anatase-type ZrO2 (I41/amd), (110) surface, 7.1 Å film
functional: HSE06 hybrid DFT
VBM depth below vacuum: 7.0 eV

Hf2TiC3 (hafnium titanium carbide) (Immm, no. 71)
functional: SevenNet-0 (machine-learned potential)
ΔH_f: -0.9 eV per atom

cubic Laves phase ZrZn2, neutral Zr vacancy defect, zinc-rich, 24 atoms/cell
functional: AM05
remark: doubtful: it includes the strain energy of another functional's geometry
defect formation enthalpy ΔH_f: 1.0 eV

InScN2 (P4/mmm), Pb substituting for Sc, 1 in 8
functional: GGA-PBEsol
cell length a: 3.250 Å
c-axis lattice parameter: 4.633 Å
mean dopant-site bond length (CN = 6): 2.433 Å
volumetric strain based on volume per atom: 2.497 %

Tl (P63/mmc)
functional: PET-MAD-S 1.6 (machine-learned potential)
volume per atom: 30 Å3/atom
experiment: volume 28.04 Å³/atom (5 K, diffraction)

Rb2KAsCl3F3 (Fmm2, no. 42)
functional: PBEsol+D3(BJ)
remark: doubtful: it includes the strain energy of another functional's geometry
enthalpy of mixing ΔH_mix from the Fm-3m end members Rb2KAsF6 and Rb2KAsCl6: 3.928 meV atom⁻¹

TaNbC2 (P4/mmm), neutral Nb vacancy, 32-atom cell, from the pure elements
functional: DFT-LDA
defect formation enthalpy ΔH_f: 5.0 eV

galena (PbS), (110) face, 8.3 Å thin film
functional: GGA-PBEsol
mean nearest-neighbor separation: 2.727 Å
film thickness t from the outermost nuclear positions: 6.289 Å
closest atom–atom distance: 2.723 Å

Ge2Sb2Te5 (Cm, no. 8), (010) face, 12.0 Å thin film
functional: SCAN
VBM depth below vacuum: 4.6 eV

BP (Imm2, no. 44), at a (110) biaxial strain of -1.2%
functional: GGA-PBEsol
cell length a: 3.159 Å
length of lattice vector b: 3.208 Å
c-axis lattice parameter: 4.467 Å

TaNI (P3m1, no. 156), 2D slab, N = 2 layers
functional: PBE+D3(BJ)
mean nearest-neighbor separation: 2.358 Å
thickness t measured between outermost atomic centres: 20.49 Å
average spacing between neighboring layers: 11.46 Å

TaMo (Cmmm)
functional: EAM (force field)
volume per atom: 17 Å3/atom

bcc Fe (Im-3m), (001) surface, 9.9 Å film
functional: EAM (force field)
γ_surf: 2.5 J m⁻²
experiment: Fe (bcc, Im-3m): mean surface energy 2.1 J/m²

Ga4AlP5 (gallium aluminum phosphide) (Imm2, no. 44)
functional: PET-MAD-S 1.6 (machine-learned potential)
G_Hill: 48.91 GPa
E_VRH: 121.5 GPa
Poisson's ratio ν_H in the Hill approximation: 0.243
empirically estimated Vickers hardness: 7.385 GPa
longitudinal wave velocity of the polycrystalline aggregate: 6.178 km s⁻¹
transverse acoustic velocity v_T in polycrystalline form: 3.602 km s⁻¹

TiSi3O8 (C2)
functional: GGA-PBEsol
cell length a: 7.464 Å
length of lattice vector b: 7.496 Å
c-axis lattice parameter: 7.427 Å
mass density: 2.079 g/cc
mean nearest-neighbor separation: 1.634 Å
mean nearest-neighbour (NN) distance of titanium for a coordination number of 4: 1.798 Å

ZrSnS3Te (P3m1, no. 156), Bi incorporated on the Sn sublattice (next to 6 S), 1 in every 6 substituted
functional: DFT-LDA
density of states within about 0.4 eV of the Fermi energy: 0.268 states/eV per atom